First-principles data

| crystal | space group | case | theory | remark | result | expt. |
|---|---|---|---|---|---|---|
| PtCu₃ | P6̄m2 | - | r²SCAN | - | volume 12.7 Å³/atom | - |
| ordered Cd₀.₂₅Zn₀.₇₅O | P4̄3m | - | GGA-PBEsol | doubtful: the gap is so narrow that the bands may be inverted | effective mass of electrons 0.06 m_0 | - |
| Li₃Sb (lithium antimonide) | Fm3̄m | - | SCAN | - | volume 17.5 Å³/atom | volume = 17.64 Å³/atom (diffraction) |
| Li₇Zn | P6̄m2 | - | PW91 | - | density of states within about 0.4 eV of the Fermi energy 0.422 states/eV per atom | - |
| LaNi₂Si₂ | I4/mmm | - | GGA-PBE | - | volume 16.4 Å³/atom | - |
| ordered Ta₀.₅Nb₀.₅C | P6̄m2 | - | r²SCAN | - | volume 13.1 Å³/atom | - |
| BeHfSi | P6₃/mmc | - | GGA-PBEsol | - | volume 13.8 Å³/atom | - |
| W3Re2 | R-3m | - | optB86b-vdW | - | density of states within about 0.2 eV of the Fermi energy 0.712 states/eV per atom | - |
| MgNiSb | F4̄3m | lattice parameters set to MgPdSb values | GGA-PBEsol | - | total magnetic moment per atom 0.00 Bohr magnetons per atom | - |
| hexagonal close-packed lutetium | - | under biaxial strain of +1% in the (0001) plane | GGA-PBE | - | calculated band gap E_g 0.00 eV | unstrained Lu (P63/mmc): band gap = 0 eV (a metal, no gap) |
| Pd3Rh | Pm-3m | - | GGA-PBE | - | volume 15.0 Å³/atom | - |
| cubic rubidium selenide | - | under biaxial strain of -2.25% in the (001) plane | GGA-PBEsol | - | volume 40.6 Å³/atom | unstrained Rb2Se (Fm-3m): volume = 42.97 Å³/atom (diffraction) |
| MgCuO₂ | R3m | - | GGA-PBEsol | - | volume 11.5 Å³/atom | - |
| YRu₂Si₂ | I4/mmm | - | GGA-PBEsol | - | intrinsic resistivity at 300 K 15.2 μΩ·cm | - |
| Ti2RuC | P63/mmc | - | GGA-PBEsol | - | formation energy per atom -0.62 eV per atom | - |
| cubic cadmium fluoride | - | at p = 3 GPa | GGA-PBEsol | without LO-TO splitting | highest Γ-point phonon frequency 318 1/cm | CdF2 (Fm-3m) at ambient pressure: highest zone-centre phonon = 315 cm⁻¹ (300 K, Raman scattering) |
| TiRhAl₂ | P4/mmm | - | MACE-MPA-0 (machine-learned potential) | - | K_0 156 GPa | - |
| MoRuCo₂ | P4/mmm | lattice parameters set to TaRuCo₂ values | GGA-PBE | - | density of states within about 0.2 eV of the Fermi energy 1.022 states/eV per atom; average electron speed at the Fermi level 2.827 10⁵ m/s; largest single-site spin moment (m_max) 0.000 μ_B | - |
| cubic magnesium stannide | - | lattice parameters set to Mg₂Pb values | WC | - | calculated band gap E_g 0.00 eV | unstrained Mg2Sn (C1, Fm-3m): band gap = 0.33 eV |
| fluorite-type CoSi2 | Fm-3m | +1% uniaxial strain along [110] | GGA-PBEsol | - | density of states within about 0.2 eV of the Fermi energy 0.342 states/eV per atom; average electron speed at the Fermi level 7.466 10⁵ m/s; direction-averaged ω_p 6.441 eV; directionally averaged resistivity–mean free path product 9.232 10⁻¹⁶ Ω m²; elastic strain energy 0.891 meV atom⁻¹; longitudinal stress in uniaxial tension (+) or compression (−) 2.282 GPa | unstrained CoSi2 (Fm-3m): plasma energy = 5.8 eV (optical) |
| delafossite InCuO₂ | R3̄m | - | PET-OMAD-S (machine-learned potential) | - | Debye temperature from elastic wave velocities 316.9 K | - |
| Mg₃S₂ | R32 | - | LDA | - | volume 20.7 Å³/atom | - |
| HfSiC2 | R3m | -2.4% biaxial strain in the (0001) plane | SCAN | - | volume 12.6 Å³/atom | - |
| AlB₂P₂As | I4̄m2 | - | mBJ | - | directionally averaged hole effective mass (harmonic mean) 0.345 m_0 | - |